First-principles data

## S1 Te3 V1 W1 (space group P3m1), NSP calculation
r2SCAN+rVV10 results
cell length a: 3.463 Å
lattice parameter c: 27.20 Å
D_calc: 7.640 g/cm3
nearest-neighbor distance averaged over all atoms: 2.600 Å

## Cu2CdSnO4 (space group C2)
rev-vdW-DF2 results
cell length a: 7.814 Å
b-axis lattice constant: 8.206 Å
lattice parameter c: 5.518 Å
D_calc: 5.595 g/cm3
nearest-neighbor distance averaged over all atoms: 2.005 Å
cell angle beta (conventional cell): 134.9 °

## barium gadolinium niobate (space group Fm-3m)
GGA-PBEsol results
cell length a: 8.465 Å
D_calc: 6.797 g/cm3
nearest-neighbor distance averaged over all atoms: 2.214 Å

## Fe1 Pd1 Pt4 (space group P4/mmm), parallel magnetic moments
GGA-PBEsol results
cell length a: 2.722 Å
lattice parameter c: 11.63 Å
D_calc: 18.15 g/cm3
nearest-neighbor distance averaged over all atoms: 2.674 Å

## Cr1 N5 Ti3 V1 (space group R3m), under biaxial strain of +1% in the (0001) plane
GGA-PBEsol results
cell length a: 2.983 Å
lattice parameter c: 35.16 Å
D_calc: 5.819 g/cm3
nearest-neighbor distance averaged over all atoms: 2.073 Å
shortest Ti nearest-neighbour distance: 2.089 Å
longest Ti–X distance (X = first-shell neighbor): 2.114 Å

## Ba1 Mg2 O7 Si2 (space group C2/c), under biaxial strain of +4.5% in the (001) plane
r2SCAN meta-GGA results
cell length a: 7.570 Å
b-axis lattice constant: 13.26 Å
lattice parameter c: 13.36 Å
D_calc: 3.509 g/cm3
nearest-neighbor distance averaged over all atoms: 1.767 Å
shortest Mg nearest-neighbour distance: 1.957 Å
measured: Ba1 Mg2 O7 Si2 (C2/c): a = 7.241, b = 12.71, c = 13.75 Å (295 K, powder XRD, on the paper's own axes)

## FeNi5As (space group P4/mmm), at 2.5 GPa
GGA-PBEsol results
cell length a: 3.555 Å
lattice parameter c: 6.387 Å
D_calc: 8.725 g/cm3
nearest-neighbor distance averaged over all atoms: 2.362 Å
shortest Fe nearest-neighbour distance: 2.458 Å
longest Fe–X distance (X = first-shell neighbor): 2.514 Å

## TaMo2W3Al2 (space group C2), -1% biaxial strain in the (001) plane
r2SCAN meta-GGA results
cell length a: 6.986 Å
b-axis lattice constant: 6.987 Å
lattice parameter c: 5.044 Å
D_calc: 13.20 g/cm3
nearest-neighbor distance averaged over all atoms: 2.555 Å
shortest Mo nearest-neighbour distance: 2.468 Å